## tetragonal Cl4 K2 Pt1 (space group P4/mmm)
HSEsol results
theoretical smallest direct gap: 3.345 eV

## HgInBr (space group F$\bar{4}$3m), cell parameters taken from HgInI
B1WC results
theoretical smallest direct gap: 3.097 eV

## AuBS$_2$ (space group I$\bar{4}$2d)
RS-DDH results
theoretical smallest direct gap: 2.457 eV

## Sc$_2$S$_3$ (space group C2/m)
hybrid DFT (HSE06) results
theoretical smallest direct gap: 2.540 eV
lab value: Sc2S3 (Fddd): band gap 2.8 eV

## FrInO$_2$ (space group I$\bar{4}$2d)
r2SCAN+D3(BJ)-ATM results
theoretical smallest direct gap: 2.239 eV

## CaGe$_3$S$_4$ (space group Pm), -1.2% (010) biaxial strain
r2SCAN+rVV10 results
remark: doubtful: this method may have relaxed the cell to another structure than the given one
theoretical smallest direct gap: 0.814 eV

## CsBr (space group R3m)
GW (G₀W₀@HSE06) results
theoretical smallest direct gap: 6.936 eV
lab value: CsBr (Pm-3m): band gap 7.3 eV

## Rb$_3$AuC$_4$N$_4$ (space group R3c)
r2SCAN0 results
theoretical smallest direct gap: 6.561 eV

## MgCd$_2$S$_3$ (space group P3m1)
HSE06@PBE results
theoretical smallest direct gap: 2.547 eV

## SnSbAsO6 (space group P312)
HISS results
theoretical smallest direct gap: 3.814 eV
hole mass (harmonic mean over directions): 0.560 m_e
shear modulus (Hill average): 52.68 GPa
Young's modulus (Hill average): 138.8 GPa
elastic constant C11: 284.3 GPa
elastic constant C12: 139.4 GPa

## MgCN$_2$ (space group R$\bar{3}$m), -3% axial strain along [11$\bar{2}$0] at fixed cross-section
hybrid DFT (HSE06) results
theoretical smallest direct gap: 5.988 eV

## Pb3SnO6 (space group R-3), at 1.5 GPa
hybrid DFT (HSE06) results
theoretical smallest direct gap: 2.666 eV